DFT results

With PBEsol, we obtain for a neutral Se vacancy in CsGaSe₂ (C2/c, monoclinic) (32-atom simulation cell, with respect to the elemental phases) a defect formation enthalpy ΔHf of 2.1 eV.
With HSE06, we obtain for the (101) surface of CaLa2Cu2O6 (I4/mmm) (11.1 Å film) a N(E) within ~0.2 eV of EF of 0.133 states/eV per atom.
With PBEsol, we obtain for MgNiO₃ (R3̄, rhombohedral) (remark: doubtful) a harmonic average of the effective mass of holes over crystal directions of 4.698 m0.
With PBEsol, we obtain for a neutral Hf antisite on the Rh site in Ti2Ni-type Hf₂Rh (supercell of 24 atoms, under rhodium-rich conditions) a defect formation enthalpy ΔHf of 2.7 eV.
Calculations on Hf3S3Se2Te (Cm) with rev-vdW-DF2 yield an atomic volume of 24 A^3/atom.
Calculations on ordered MnAs₀.₅Sb₀.₅ (112̄0) (P6̄m2, hexagonal) (t_film = 5.6 Å) with r²SCAN yield an average nearest-neighbour interatomic distance of 2.599 Å, a slab thickness between the outermost nuclei of 4.314 Å and a shortest interatomic distance d_min of 2.535 Å.
With optB88-vdW, we obtain for a vanadium-on-Ti substitution (site 2 of 2) in Ti₃SnC (C2/m, monoclinic) (1-in-18 replacement) a N(E) within ~0.4 eV of EF of 0.961 states/eV per atom.
With MACE-MPA-0 (machine-learned potential), we obtain for a Co-on-Fe substitution in MnFeIrAl (R3m, rhombohedral) (1-in-8 replacement) an energy of substitution of -0.4 eV.
Calculations on a neutral N interstitial in HfPt₆Ga (P4/mmm, tetragonal) (supercell of 32 atoms) with HISS yield a N(E) within ~0.4 eV of EF of 0.294 states/eV per atom.
With PBEsol, we obtain for CdAlSbSe (R3m, rhombohedral) (remark: without LO-TO splitting) a maximum zone-center phonon frequency (no LO-TO splitting) of 336 cm⁻¹.
With r²SCAN, we obtain for a Ga-on-Pt substitution in Mn₂PtNi₅ (Pbam, orthorhombic) (1-in-4 replacement) (remark: doubtful) a total magnetic moment per cell of 42.64 μB.
Calculations on TaCo₂Al (1 1 0) (Fm3̄m, cubic) (t_film = 6.2 Å) with r²SCAN yield a surface energy of 2.8 J/m².
In the lab, undoped GaTe (C2/m) shows a band gap of 1.64 eV (single crystal, 295 K, optical absorption). Calculations on a Sn-on-Te substitution (site 3 of 3) in alpha-gallium telluride (1-in-18 replacement) with HSE06+D3(BJ) yield a computed largest energy gap near the Fermi level of 0.704 eV and a computed electronic gap between occupied and empty levels of 0.000 eV.
With TM, we obtain for GaAl₃P₂Sb₂ (Cm, monoclinic) (remark: doubtful: it includes the strain energy of another functional's geometry) an E_f of -0.2 eV/atom.
As measured, MgO (Fm-3m) has a density of 3.58 g/cm³ (Irtran 5). With HSE06, we obtain for MgO (P63mc) a unit-cell edge length a of 3.246 Å, a unit-cell parameter c of 10.40 Å, a ρ of 2.821 g/cm³, an average nearest-neighbour interatomic distance of 1.972 Å and a shortest interatomic distance d_min of 1.970 Å.
Calculations on Ir₃InAl₂ (1 1 0) (P4/mmm, tetragonal) (t_film = 6.3 Å) with MS1 (remark: doubtful: it includes the strain energy of another functional's geometry) yield a surface energy of 2.2 J/m².
With WC, we obtain for CaFe₂Al₃ (Cmcm, orthorhombic) a N(E) within ~0.4 eV of EF of 0.643 states/eV per atom, a spin polarisation of the electronic states near the Fermi level of -20.67 % and a largest atomic spin magnetic moment of 1.368 μB.
Calculations on the (100) surface of TlInSe (C2/m) (5.4 Å film) with PBEsol yield a conduction band minimum below the vacuum level of 3.6 eV.
Calculations on a neutral Cl self-interstitial in tungsten tetrachloride (C2/m, monoclinic) (supercell of 40 atoms, under chlorine-rich conditions) with HSE06 (remark: doubtful: it includes the strain energy of another functional's geometry) yield a defect formation enthalpy ΔHf of 1.5 eV.
With HISS, we obtain for a Sc-on-Sr substitution in tetragonal strontium hafnate (1-in-6 replacement) a total magnetic moment per cell of 1 μB and a largest atomic spin magnetic moment of 0.751 μB.
Calculations on Zn substituting for Au (4-fold site) in FrAuCl3 (I4/mmm) (1 in 8) with HSE06 (remark: doubtful) yield a total magnetic moment per cell of 1 μB.
With PBEsol, we obtain for a neutral N interstitial in Pd₉Au₂Zn (P4/mmm, tetragonal) (supercell of 24 atoms) (remark: doubtful) a N(E) within ~0.4 eV of EF of 0.871 states/eV per atom.
With LDA+U+SOC, we obtain for CmCd3O4 (Pm-3m) a net magnetization of 0.8 Bohr magnetons per atom.
With vdW-DF-cx, we obtain for Ti₃Ir₂NiGa₃ (101̄0) (P6̄2m, hexagonal) (t_film = 6.1 Å) (remark: doubtful: it includes the strain energy of another functional's geometry) a surface energy of 2.8 J/m².